{"formula": "B8CdHgNbTlZr4", "sg": "P3m1", "xc": "r²SCAN", "density [g/cm³]": 8.35, "energy above competing phases [meV/atom]": 70, "cohesive energy [eV/atom]": 5.90, "states at Fermi level [per eV per atom]": 0.20}
{"formula": "CaMg2Mn2(CN2)5", "sg": "P-1", "xc": "r2SCAN+rVV10", "mean electron effective mass [m_e]": 1.80}
{"formula": "ZnGaSbTe", "sg": "Pmm2", "xc": "r2SCAN+rVV10", "density [g/cm³]": 5.60, "cohesive energy [eV/atom]": 2.80}
{"formula": "Na2O7S2", "sg": "P-1", "xc": "r²SCAN", "electron self-trapping energy [eV]": 3.27, "depth of the self-trapped electron's level [eV]": 6.18}
{"formula": "monoclinic Ba2BiO6Ta", "xc": "HSE06", "computed least direct gap [eV]": 3.60, "computed band gap with spin-orbit coupling [eV]": 2.91, "observed": "Ba2BiO6Ta (R-3): band gap = 3.2 eV (film, 40 nm, optical absorption)"}
{"formula": "Al3SbP2", "sg": "Cc", "xc": "HSE06", "computed band gap [eV]": 1.79}
{"formula": "Ni2Cu3Al3", "sg": "Pn-3m", "xc": "r²SCAN", "formation energy [eV/atom]": -0.36}
{"formula": "Ca2Ge4Zr3", "sg": "P4_12_12", "xc": "r2SCAN, with the LDA for the positron", "positron lifetime in the perfect crystal [ps]": 183}